DFT results

anatase-type ZrO2 (#141) was studied in r²SCAN, where its theoretical minimum direct band gap equals 4.691 eV. As measured, ZrO2 (monoclinic, P21/c) has a smallest direct gap of 5.3 eV (electron energy loss spectroscopy).